DFT results

Q: What does PET-OMAD-S (machine-learned potential) give for GaAlAsBi (space group Pmm2) (+2% uniaxial strain along [001], other dimensions held)?
A: The strain energy E$_s$ is 2.304 meV atom⁻¹ and the axial stress under uniaxial loading (tensile positive) is 1.352 GPa.

Task: estimate the GLLB-SC result for BaTiO$_2$S (space group P4/mmm, tetragonal).
Answer: computed band gap E$_g$ 1.51 eV

Q: What does revTPSS give for Ba2BiNbO6 (space group Amm2) (at 7.5 GPa)?
A: The computed band gap E$_g$ is 0.00 eV.
When Ba2BiNbO6 (double perovskite, R-3) is measured, the band gap is 2.8 eV (film, 300 K, UV-vis-NIR absorption).

Q: What does PET-OMat-S (machine-learned potential) give for CaVAsBr (space group Pmm2, orthorhombic)?
A: The lowest optical phonon frequency at Γ (imaginary shown as negative) is 64.52 1/cm.

Q: What does LDA give for Ni$_3$Al$_5$ (space group P4/mmm, tetragonal) (-1% equibiaxial strain in (001)) (remark: doubtful: the k-mesh, or the interpolation on it, may be too coarse)?
A: The density of states within about 0.2 eV of the Fermi energy is 0.290 states/eV per atom.

Task: estimate the r2SCAN result for CsMgBi (space group P4/nmm, tetragonal).
Answer: single-crystal elastic constant C13 9.69 GPa, single-crystal elastic constant C33 22.90 GPa, single-crystal elastic constant C44 6.27 GPa, Hill-averaged Poisson ratio 0.242, longitudinal sound velocity v$_l$ (polycrystalline) 2.447 km s⁻¹ and polycrystalline transverse sound velocity 1.427 km s⁻¹

Task: estimate the PBE result for Ga$_5$Al$_2$SbAs$_6$ (space group R3m, rhombohedral).
Answer: computed band gap E$_g$ 0.00 eV

Q: What does HSE06 give for KLaZr$_2$O$_6$ (space group Pmm2, orthorhombic)?
A: The computed band gap E$_g$ is 4.85 eV.

Task: estimate the PBE+U result for GdPdCd4 (space group Cmcm).
Answer: magnetic moment per atom 1.23 μ_B/atom

Task: estimate the HSE06@PBE result for NaLiNb2O6 (space group R3) (at 4 GPa).
Answer: computed band gap E$_g$ 5.12 eV

Q: What does HSE06@PBE give for a sheet of PdPtSe2S2 (+0.75% uniaxial strain along a shortest lattice vector)?
A: The computed smallest direct gap is 2.297 eV.

Task: estimate the LDA result for Mg$_3$FeTe$_4$ (space group P$\bar{4}$m2, tetragonal) (+2.4% equibiaxial strain in (110)).
Answer: average volume per atom 30.6 Å³ per atom

Q: What does PBE+D3(BJ) give for Sn$_2$SSe$_3$ (space group P$\bar{6}$m2, hexagonal)?
A: The average volume per atom is 23.5 Å³ per atom.

Task: estimate the revPBE+D3(BJ) result for PbSi$_3$C$_2$Ge$_2$ (space group P3m1, trigonal).
Answer: formation enthalpy 0.57 eV atom⁻¹

Task: estimate the HSE06 result for LaTiNO2 (space group Pmma) (at 15 GPa).
Answer: computed band gap E$_g$ 1.72 eV

Task: estimate the CHGNet 0.3.0 (machine-learned potential) result for alpha-lanthanum (P63/mmc before relaxation).
Answer: average volume per atom 37.7 Å³ per atom
When La (P63/mmc) is measured, the volume is 37.42 Å³/atom (diffraction).

Q: What does PW91 give for HfZr$_3$Se$_8$ (space group P$\bar{4}$m2, tetragonal)?
A: The formation enthalpy is -1.10 eV atom⁻¹.

Task: estimate the SevenNet-l3i5 (machine-learned potential) result for W$_4$CrN$_5$ (space group I4/m, tetragonal) (pressurized to 3 GPa).
Answer: average volume per atom 9.9 Å³ per atom

Q: What does PBEsol give for pyrite-type tin dioxide (-2% equibiaxial strain in (111))?
A: The effective mass of electrons is 0.10 m₀.
Measurements on unstrained SnO2 (P42/mnm) find an electron mass of 0.3 m_e (density-of-states).

Task: estimate the PET-MAD-S 1.6 (machine-learned potential) result for MoTiBa2O6 (space group No. 123) (-3.6% uniaxial strain along [110]).
Answer: average volume per atom 12.7 Å³ per atom

Task: estimate the PET-OMat-S (machine-learned potential) result for MnCrO$_3$ (space group R3, rhombohedral) (remark: without LO-TO splitting).
Answer: top zone-centre optical mode 567 1/cm

Task: estimate the SevenNet-l3i5 (machine-learned potential) result for CdInAlO$_4$ (space group Imma, orthorhombic).
Answer: average volume per atom 12.6 Å³ per atom

Q: What does PBE+D3(BJ) give for MgZnO$_2$ (space group Pmma, orthorhombic) (+1% equibiaxial strain in (100))?
A: The strain energy E$_s$ is 1.550 meV atom⁻¹ and the mean in-plane normal stress in the tension-positive convention is 2.289 GPa.

Task: estimate the PBEsol result for CdIn$_2$SnSb$_4$ (space group Cm, monoclinic) (-0.75% equibiaxial strain in (001)).
Answer: lattice constant a 15.14 Å, cell length b 4.575 Å, c lattice constant 8.019 Å, mass density 5.746 g cm⁻³, mean distance to the closest neighbouring atom 2.795 Å and shortest Cd–neighbor distance in the first coordination shell 2.765 Å

Q: What does PBEsol+U give for SrLaFe$_2$O$_6$ (space group R32, rhombohedral)?
A: The magnetic moment per atom is 0.90 μ_B/atom.

Q: What does LDA give for zirconium disulfide (ZrS$_2$) (space group P$\bar{3}$m1, trigonal)?
A: The average volume per atom is 21.0 Å³ per atom.

Task: estimate the PBE result for a nanosheet of lutetium tritelluride (LuTe$_3$).
Answer: mean distance to the closest neighbouring atom 3.090 Å, vertical height h between the lowest and highest atoms 8.981 Å, lattice constant a 4.315 Å and average distance from the Lu site to its 9 nearest neighbors 3.221 Å

Q: What does Stillinger-Weber (force field) give for Zn4SSe2Te (space group I-4)?
A: The single-crystal elastic constant C44 is 38.85 GPa.

Task: estimate the PBE+D3 result for Cu$_2$AuCl$_3$ (space group P$\bar{3}$m1, trigonal).
Answer: formation enthalpy -0.15 eV atom⁻¹

Q: What does r2SCAN give for MgPbF$_6$ (space group P4/mmm, tetragonal) (pressurized to 6 GPa)?
A: The ΔV/V$_0$ is -7.412 %.

Task: estimate the PBE result for VNbO4 (space group Cmmm) (-2% biaxial strain in the (100) plane).
Answer: longest V–X distance (X = first-shell neighbor) 1.980 Å and strain along the (100) plane normal 0.701 %

Q: What does PBEsol give for ThGa$_2$ (space group P6/mmm, hexagonal) (+1.5% equibiaxial strain in (0001)) (remark: doubtful)?
A: The ⟨v$_F$⟩ is 4.103 10⁵ m/s.